First-principles data

Q: What does GGA-PBEsol give for rhombohedral perovskite CsGeBr3?
A: The volume is 33.0 Å³ per atom.

Task: estimate the PET-OMat-S (machine-learned potential) result for SrBa3Si8 (R32) ((11-20) biaxial strain, ε = +0.8%).
Answer: volume 25.6 Å³ per atom

Q: What does r²SCAN give for Mg6S4SeTe (P3m1) (remark: doubtful: it includes the strain energy of another functional's geometry)?
A: The formation energy is -1.49 eV per atom.

Q: What does GFN1-xTB (tight binding) give for Ga3In2P5 (R3m) (at 2 GPa)?
A: The lowest optical phonon at the zone centre (negative if imaginary) is 34.19 cm⁻¹.

Task: estimate the SevenNet-0 (machine-learned potential) result for Al2Ga3P5 (Cm) (-1% strain applied along the [100] axis).
Answer: energy relative to the unstrained cell 0.587 meV/atom and uniaxial stress, positive in tension -0.889 GPa

Task: estimate the GGA-PBE result for rhombohedral NbLiO3 (R3c) (at 6 GPa) (remark: doubtful).
Answer: hole mass (harmonic mean over directions) 1.808 m_e

Q: What does GFN1-xTB (tight binding) give for anatase TiO2 ((110) biaxial strain, ε = -1%) (remark: doubtful)?
A: The hole mass (harmonic mean over directions) is 1.185 m_e.
Experimentally, unstrained TiO2 (anatase, I41/amd) has a hole mass of 0.8 m_e (298 K).

Q: What does LDA give for MgSiP2 (Pna2_1)?
A: The volume is 20.5 Å³ per atom.
When MgSiP2 (I-42d) is measured, the volume is 20.65 Å³/atom (diffraction).

Q: What does MACE-MPA-0 (machine-learned potential) give for Al2PAs (R3m) (+1% uniaxial strain along [0001])?
A: The energy relative to the unstrained cell is 0.912 meV/atom and the uniaxial stress, positive in tension is 1.335 GPa.

Q: What does GGA-PBEsol give for V2O5 (Pmm2)?
A: The density of states within about 0.4 eV of the Fermi level is 0.168 states/eV per atom.

Task: estimate the GGA-PBEsol result for SnZrCo6Ge5 (P-6m2).
Answer: density of states within about 0.4 eV of the Fermi level 0.767 states/eV per atom

Q: What does r2SCAN0 give for AlSc2YN4 (Cccm) (remark: doubtful: it includes the strain energy of another functional's geometry)?
A: The energy relative to the I4/mmm order is 31.18 meV/atom.

Task: estimate the GGA-PBE result for tetragonal TiPbO3 ((001) biaxial strain, ε = +1%).
Answer: lattice constant a 3.880 Å, lattice constant c 4.655 Å, density 7.181 g/cm³, mean distance to the nearest neighbour 1.997 Å, shortest distance from Ti to its first shell of neighbours 1.745 Å and longest distance from Ti to its first shell of neighbours 1.745 Å
Experiment gives unstrained TiPbO3 (tetragonal perovskite, P4mm) a = 3.9 Å (ceramic, 300 K, powder XRD) and a density of 7.97 g/cm³.

Q: What does PBE+D3 give for KO3Br (R3m) ((0001) biaxial strain, ε∥ = -3%, ε⊥ = 0)?
A: The mean electron effective mass is 0.62 electron masses.

Task: estimate the SevenNet-l3i5 (machine-learned potential) result for PbSi5N8 (R-3m) ((0001) biaxial strain, ε = +1.5%).
Answer: energy relative to the unstrained cell 7.288 meV/atom and mean in-plane stress, positive in tension 7.817 GPa

Task: estimate the PW91 result for GeSi3 (P3m1).
Answer: theoretical smallest direct gap 0.678 eV